DFT results

At the r²SCAN level, dmitryivanovite (calcium monoaluminate) shows a calculated band gap of 5.25 eV.

At the r²SCAN level, Hf₂O₃Se (P2₁/c) shows a shear modulus of 77 GPa and a Young's modulus of 194 GPa.

At the r²SCAN level, a (201) slab of GdNi₄Al (Cmmm) shows a work function of 3.96 eV.

At the HSE level, hexagonal delafossite copper scandium oxide shows a calculated least direct gap of 3.77 eV, a density of 4.56 g/cm³ and an energy above competing phases of -14 meV/atom. Experiment gives CuScO2 (3-layer polytype, R-3m) an optical gap of 3.88 eV (powder, UV-vis absorption spectra).

According to r²SCAN, MgSc₈(SH)₆Se₂S₈ (C2) has an energy of formation of -1.51 eV/atom.

According to r2SCAN+rVV10, ordered ZnPdW₁.₅Mo₀.₅S₈ (Cmm2) has a density of 4.05 g/cm³, an energy above competing phases of 236 meV/atom and a cohesive energy of 4.34 eV/atom.

According to r²SCAN, a (110) slab of vanadium metal (Im3̄m) has a surface energy of 2.65 J/m2. Measurements on V (bcc, Im-3m) find a mean surface energy of 2.5 J/m².

According to r2SCAN+rVV10, BiSb3S6 (P21/m) has a static permittivity that screens a point charge of 45.9.

At the r²SCAN level, a (100) slab of ordered InSb₀.₂₅As₀.₇₅ (Pmn2₁) shows a surface energy of 0.46 J/m2.

At the r2SCAN+rVV10 level, AlNbCl₈ (Immm) shows an energy of formation of -1.66 eV/atom.

According to r2SCAN+rVV10, SrNb2Se4 (Pbcm) has a density of 5.87 g/cm³, an energy above competing phases of 23 meV/atom and a cohesive energy of 5.14 eV/atom.

According to r²SCAN, CaTa8O18F6 (Pmmm) has a volume of 14.2 Å³/atom.

At the r²SCAN level, the (100) surface of Ag2CdSiSe2S2 (C2) (remark: on (100), nearest to Ag and S) shows a barrier to splitting gaseous H2 in r2SCAN of 1.48 eV, an energy of H2's fragments side by side in r2SCAN of 1.38 eV and a transition-state energy for splitting H2 in r2SCAN of 1.48 eV.

According to r2SCAN+rVV10, Mg₃W₄Se₈Br₆ (P312) has an energy of formation of -1.06 eV/atom.

At the r2SCAN+rVV10 level, SrLaIn₂As₃ (P3m1) shows a volume of 28.7 Å³/atom.

According to HSE, Li₂Ge(OH)₆ (P3̄) has a calculated least direct gap of 6.65 eV.

At the HSE level, ferrous tantalate (P4₂/mnm) shows a calculated least direct gap of 2.52 eV and a calculated band gap with spin-orbit coupling of 2.45 eV.

According to r²SCAN, yttrium(II) oxide (P3̄m1) has an energy of formation of -3.15 eV/atom.

At the r²SCAN level, Ti₂TaNb₂O₇(PO₄)₃ (P1) shows a calculated band gap of 2.60 eV.

According to r²SCAN, V6ReFe (I4/mmm) has a shear modulus of 92 GPa and a Young's modulus of 238 GPa.

At the RPBE level, the (100) surface of Ba6Ti4Nb4O19 (Fmm2) shows an adsorption energy of O by RPBE of 2.51 eV, an adsorption energy of H2O by RPBE of -0.43 eV and an adsorption energy of O less that of H2O by RPBE of 2.94 eV.

At the HSE level, Nd4Sm2O9 (C2/m) (remark: 4f levels left out) shows a calculated least direct gap of 5.25 eV.

At the r2SCAN+rVV10 level, an Agᵢ center in ordered Mg₀.₇₅Hg₀.₂₅Se (P4̄3m) (remark: may include the filling of a band) shows a binding energy of one added Ag atom of -1.80 eV.

At the r2SCAN+rVV10 level, the (100) surface of rock-salt ScS (Fm-3m) shows a surface energy of 0.77 J/m2.